| Formula | Symmetry | System | experiment | Theory | Remark | Result |
|---|---|---|---|---|---|---|
| K2AgCuTe2 | P-6m2 | - | - | PET-MAD-S 1.6+D3(BJ) (machine-learned potential) | - | volume 29.4 Å³/atom |
| r-BS | R-3m | - | - | rev-vdW-DF2 | - | lowest optical phonon at the zone centre (negative if imaginary) 203.4 cm⁻¹; mean lattice thermal conductivity at 300 K 134.8 W/(m K); lattice thermal conductivity across the c axis at 300 K 199.2 W/(m K); lattice thermal conductivity along the c axis at 300 K 6.077 W/(m K); mean lattice thermal conductivity at 300 K with a single isotope of each element 149.4 W/(m K) |
| HfZr$_{5}$N$_{6}$ | P4/mmm | - | - | DFT (PBEsol) | without LO-TO splitting | highest zone-center phonon 522 cm-1 |
| PdNi2Ga | P4/mmm | -1.6% biaxial strain in the (110) plane | - | AM05 | - | magnetic moment 0.16 μB/atom |
| SiGeN$_{2}$O | P1 | - | - | DFT-LDA | doubtful: it includes the strain energy of another functional's geometry | formation energy -1.31 eV/atom |
| Ru$_{2}$PtNi | Cmmm | - | - | MACE-MPA-0 (machine-learned potential) | - | lowest optical phonon at the zone centre (negative if imaginary) 57.85 cm⁻¹ |
| pyrite-type tin dioxide | - | +1% uniaxial strain along [111] | unstrained SnO2 (P42/mnm): volume 11.92 Å³/atom (diffraction) | N12 | - | volume 11.0 Å³/atom |
| Ga$_{3}$AlBP$_{5}$ | R3m | - | - | HSE06 hybrid DFT | - | lattice constant a 3.740 Å; lattice constant c 46.25 Å; density 3.573 g/cm³; mean distance to the nearest neighbour 2.244 Å; shortest distance from Ga to its first shell of neighbours 2.320 Å; longest distance from Ga to its first shell of neighbours 2.359 Å |
| AuZn$_{2}$Ga | P4/mmm | - | - | HISS | - | volume 16.0 Å³/atom |
| LaAlSeS | Pm | - | - | DFT (PBEsol) | doubtful: the cell and its end members may not have kept one structure | energy of mixing from LaAlSe2 and LaAlS2 in the Pmn21 structure 17.09 meV/atom |
| Gd$_{2}$Rh$_{6}$BC | Fm$\bar{3}$m | - | - | DFT (PBEsol) | - | density 11.10 g/cm³; mean distance to the nearest neighbour 2.230 Å; lattice constant a 8.297 Å; mean distance from the Gd site to its 12 nearest neighbours 2.934 Å |
| ordered TaSi$_{0.5}$Ge$_{0.5}$ | Cmmm | - | - | DFT (PBEsol) | - | lowest optical phonon at the zone centre (negative if imaginary) -91.94 cm⁻¹ |
| CaCu2In | P4/mmm | - | - | DFT (PBEsol) | without LO-TO splitting | highest zone-center phonon 230 cm-1 |
| Zr2SnSe5Te | Cm | - | - | rVV10 | - | bulk modulus 30 GPa |
| ReSn₂S₂Se₄ | P3m1, trigonal | - | - | rVV10 | - | elastic constant C33 36.23 GPa; elastic constant C44 8.50 GPa; Poisson's ratio (Hill average) 0.281 |
| MgSc$_{3}$Cu$_{2}$ | P4/mmm | on the lattice of MgSc3Ru2 | - | DFT (PBEsol) | - | resistivity times mean free path, ρλ (along c) 17.38 10⁻¹⁶ Ω m² |
| L21 TiCu$_{2}$Al | - | -0.8% biaxial strain in the (001) plane | - | HSE06 hybrid DFT | - | lowest optical phonon at the zone centre (negative if imaginary) 147.2 cm⁻¹ |
| Ti$_{2}$NbC | C2/m | - | - | MACE-MPA-0 (machine-learned potential) | - | volume 14.3 Å³/atom |
| HfPtSi | F$\bar{4}$3m | +1% uniaxial strain along [001] | - | HSE06 hybrid DFT | - | calculated band gap 1.79 eV |
| Y3Pd2Al | P4/mmm | - | - | HSE06 hybrid DFT | - | volume 22.4 Å³/atom |
| dicobalt silicide | P$\bar{6}$2m | - | Co2Si (Pnma): formation enthalpy -115 kJ/mol (298 K) | rMS-RPBEl | - | formation energy -0.35 eV/atom |
| HfGaAl | P4/nmm | - | - | DFT (PBEsol) | doubtful | Drude plasma energy (in the basal plane) 3.829 eV |
| beta-germanium nitride | P6$_{3}$/m | at 10 GPa | Ge3N4 (phase not stated): static permittivity 6.5 (film) | DFT (PBEsol) | - | static dielectric constant 10.5 |
| Mg$_{2}$Pt$_{4}$Pd$_{2}$B | I4/mmm | - | - | DFT (PBEsol) | - | density of states within about 0.2 eV of the Fermi level 0.516 states/eV per atom; shear modulus (Hill average) 65.42 GPa; Young's modulus (Hill average) 176.2 GPa; elastic constant C11 322.1 GPa; elastic constant C12 133.6 GPa; elastic constant C13 142.1 GPa |